Formula & Space group & System & expt. & Functional & Result \\
\hline
rhombohedral CoNiTi₂O₆ & R3 & - & - & DFT-PBEsol & largest local spin magnetic moment μ_spin 2.498 μ_B; density of states N(E) averaged over approximately E_F ± 0.2 eV 0.694 states/eV per atom; spin polarization near E_F -100 % \\
trigonal Ta₃Fe₈Al & P3m1 & - & - & DFT-PBE & largest local spin magnetic moment μ_spin 1.640 μ_B \\
CsCrP2Se7 & C2 & - & - & HSEsol & largest local spin magnetic moment μ_spin 3.097 μ_B \\
KRb3Ni2O4 & Amm2 & +2.4% biaxial strain in the (001) plane & - & DFT-PBE & largest local spin magnetic moment μ_spin 1.181 μ_B; E_strain 3.142 meV per atom; average of the two in-plane principal stresses (tension taken as positive) 0.880 GPa \\
monoclinic CoNiV₄O₁₂ & C2 & - & - & DFT-r2SCAN & largest local spin magnetic moment μ_spin 1.680 μ_B \\
monoclinic Na₂InCrO₄ & C2/m & +1.5% isotropic strain within the (001) plane & - & PBE+U & largest local spin magnetic moment μ_spin 2.881 μ_B \\
TaZrTi2O8 & Cmm2 & - & - & WC & largest local spin magnetic moment μ_spin 0.322 μ_B \\
cubic Co₃Al₃Si₄ & Im3̄m & - & - & DFT-PBE & largest local spin magnetic moment μ_spin 0.000 μ_B \\
monoclinic InCrBr₃ & P2₁/c & -1% isotropic strain within the (001) plane & - & r2SCAN+rVV10 & largest local spin magnetic moment μ_spin 3.784 μ_B \\
tetragonal Sr₂YNi₃O₈ & P4/mmm & - & - & PBE+U & largest local spin magnetic moment μ_spin 1.570 μ_B \\
hexagonal Nb₇Mn₆B₈ & P6/m & - & - & DFT-PBE & largest local spin magnetic moment μ_spin 0.140 μ_B \\
Mn2Sb2O5 & P-3m1 & - & - & DFT-PBEsol & largest local spin magnetic moment μ_spin 4.358 μ_B \\
rhombohedral BaMnO₃ & R3m & +1.5% isotropic strain within the (0001) plane & unstrained BaMnO3 (hexagonal, P63/mmc): ordered moment = 3 μB (for Mn, 1.8 K) & DFT-HSE06 & largest local spin magnetic moment μ_spin 2.935 μ_B \\
RbLaV2O7 & P4/mmm & - & - & PBE+U & largest local spin magnetic moment μ_spin 0.000 μ_B \\
orthorhombic NaLiFeO₂ & Cmc2₁ & - & - & PBE+U & largest local spin magnetic moment μ_spin 3.710 μ_B \\
monoclinic VBiO₂F₂ & C2/c & - & - & DFT-r2SCAN & largest local spin magnetic moment μ_spin 1.860 μ_B \\
α-BiFeO₃ & - & +1.5% isotropic strain within the (0001) plane & unstrained BiFeO3 (R3c): ordered moment = 3.75 μB (for Fe) & PBE+U & largest local spin magnetic moment μ_spin 4.061 μ_B \\
orthorhombic Na₂LiVO₃ & Pnnm & - & - & PBE+U & largest local spin magnetic moment μ_spin 1.750 μ_B \\
monoclinic AuRuV₂O₇ & C2 & - & - & optB88-vdW & largest local spin magnetic moment μ_spin 0.746 μ_B \\
tetragonal MnF₂ & P4₂/mnm & in the unit cell of NiF₂ & unstrained MnF2 (rutile, P42/mnm): ordered moment = 5 μB (for Mn) & DFT-PBEsol & largest local spin magnetic moment μ_spin 4.423 μ_B \\
trigonal SrMn₂As₂ & P3̄m1 & -1.6% isotropic strain within the (0001) plane & unstrained SrMn2As2 (trigonal CaAl2Si2-type, P-3m1): ordered moment = 3.6 μB (for Mn, neutron diffraction) & DFT-PBE & largest local spin magnetic moment μ_spin 3.508 μ_B; E_strain 4.606 meV per atom; average of the two in-plane principal stresses (tension taken as positive) -1.739 GPa \\
LuNi2C & P6222 & - & - & DFT-PBE & largest local spin magnetic moment μ_spin 0.000 μ_B \\
trigonal BaCuMnF₆ & P3̄1c & - & - & PBE+U & largest local spin magnetic moment μ_spin 4.630 μ_B \\
MnNi & Amm2 & +2% uniaxial strain along [010] & - & DFT-r2SCAN & largest local spin magnetic moment μ_spin 3.295 μ_B \\